{"formula": "LaAuO3", "sg": "Pbcm", "xc": "r²SCAN", "net magnetization [μB/atom]": 0.0}
{"formula": "ZnTe (zinc telluride)", "xc": "HSE", "calculated smallest valence-to-conduction band separation at the same k-point [eV]": 2.23, "experimental value": "band gap 2.26 eV (cubic, 300 K)"}
{"formula": "NbTeCl", "sg": "P31m", "xc": "r²SCAN+rVV10", "formation energy [eV/atom]": -0.9}
{"formula": "CoPS (cobalt phosphosulfide)", "sg": "Pca2_1", "xc": "HSE", "calculated smallest valence-to-conduction band separation at the same k-point [eV]": 2.58}
{"formula": "Ti4Ni4Si7", "sg": "I4/mmm", "xc": "r²SCAN", "net magnetization [μB/atom]": 0.0}
{"formula": "MnNi6Al", "sg": "Fm-3m", "xc": "r²SCAN", "rigidity modulus [GPa]": 98, "elastic modulus (E) [GPa]": 251}
{"formula": "SrLa3Al8", "sg": "P3m1", "xc": "r²SCAN", "theoretical density [g/cm^3]": 4.39, "decomposition energy ΔE_d (compound minus competing phases) [meV/atom]": 33, "E_coh per atom [eV/atom]": 3.97, "density of states at the Fermi energy [per eV per atom]": 0.57}
{"formula": "spinel ZnSc2S4", "xc": "an optimally tuned hybrid with spin-orbit coupling", "calculated band-gap energy [eV]": 1.9, "experimental value": "band gap 2.1 eV (powder, 300 K, optical)"}
{"formula": "half-Heusler YPdSb", "sg": "F-43m", "xc": "r²SCAN", "q_Bader(Pd) [e]": -1.05}
{"formula": "CsGaSe2-mC16", "xc": "r²SCAN+rVV10", "theoretical density [g/cm^3]": 4.50, "decomposition energy ΔE_d (compound minus competing phases) [meV/atom]": 24, "E_coh per atom [eV/atom]": 3.46}
{"formula": "MnReCl6", "sg": "P312", "xc": "r²SCAN+U", "formation energy [eV/atom]": -1.2}
{"formula": "Tl5Te2Cl", "sg": "I4/mcm", "xc": "r²SCAN+rVV10", "formation energy [eV/atom]": -0.6, "experimental value": "formation enthalpy -377.1 kJ/mol (298 K, EMF)"}
{"formula": "La3ZrSb5", "sg": "P63/mcm", "xc": "r²SCAN", "theoretical density [g/cm^3]": 7.13, "decomposition energy ΔE_d (compound minus competing phases) [meV/atom]": 3, "E_coh per atom [eV/atom]": 4.59, "density of states at the Fermi energy [per eV per atom]": 0.37}
{"formula": "FeHfCl6", "sg": "P-31c", "xc": "r²SCAN+rVV10", "theoretical density [g/cm^3]": 3.81, "decomposition energy ΔE_d (compound minus competing phases) [meV/atom]": -16, "E_coh per atom [eV/atom]": 4.24}
{"formula": "PdSeS", "sg": "P2_12_12_1", "xc": "HSE06+D3", "formation energy [eV/atom]": -0.4}
{"formula": "In2CrWO6", "sg": "R-3", "xc": "r²SCAN", "average volume per atom [A^3/atom]": 12}
{"formula": "BaCrSe3", "sg": "P2_1", "xc": "r²SCAN+rVV10", "average volume per atom [A^3/atom]": 28}
{"formula": "cotunnite tantalum oxynitride", "xc": "r²SCAN", "B_0 [GPa]": 316}
{"formula": "MnCo", "sg": "Pm-3m", "xc": "r²SCAN", "net magnetization [μB/atom]": 2.7}
{"formula": "LiTlAlF5", "sg": "Pc", "xc": "r²SCAN", "net magnetization [μB/atom]": 0.0}
{"formula": "Li2FeSiO4", "sg": "I-4", "xc": "r²SCAN+U", "average volume per atom [A^3/atom]": 10, "experimental value": "Li2FeSiO4 (Pmn21): volume 10.44 Å³/atom (diffraction)"}
{"formula": "ScTaC2", "sg": "R-3m", "xc": "GGA-PBE", "average volume per atom [A^3/atom]": 12}
{"formula": "Tm2CO", "sg": "Fd-3m", "xc": "r²SCAN", "formation energy [eV/atom]": -2.1}
{"formula": "Mn2ZnPo4", "sg": "Fd-3m", "case": "transition: Curie", "xc": "PBE linear response", "Weiss constant θ from linear-response J_ij [K]": 446, "spin-wave bandwidth (linear response) [meV]": 79}
{"formula": "RbNa2FeF6", "sg": "Fm-3m", "xc": "r²SCAN+U", "formation energy [eV/atom]": -2.6}
{"formula": "alpha-sodium aluminate", "xc": "GGA-PBEsol", "theoretical density [g/cm^3]": 3.59, "experimental value": "density 3.61 g/cm³ (α-NaFeO2 type, high-pressure form, synthesised at 110 kbar and 900 C)"}
{"formula": "MnAuF6", "sg": "I4/mmm", "xc": "r²SCAN", "maximum atomic magnetic moment μ_max [μB]": 2.60, "μ_0M [T]": 0.00, "min(E_non-FM) − E_FM [meV per magnetic atom]": -4.3}
{"formula": "SrTa2Nb2O6", "sg": "P4/mmm", "xc": "r²SCAN", "theoretical density [g/cm^3]": 8.68, "decomposition energy ΔE_d (compound minus competing phases) [meV/atom]": 37, "E_coh per atom [eV/atom]": 6.99, "density of states at the Fermi energy [per eV per atom]": 0.17}
{"formula": "Sr3Nb2O8", "sg": "R-3m", "xc": "r²SCAN", "average volume per atom [A^3/atom]": 16}
{"formula": "ZnWO4 (zinc tungstate)", "sg": "P3_121", "xc": "r²SCAN", "net magnetization [μB/atom]": 0.0}
{"formula": "HfRh2Be", "sg": "Fm-3m", "xc": "r²SCAN", "net magnetization [μB/atom]": 0.0}
{"formula": "Na2Mn2As2O7(AsO4)", "sg": "C2", "xc": "PBE+U", "formation energy [eV/atom]": -1.8}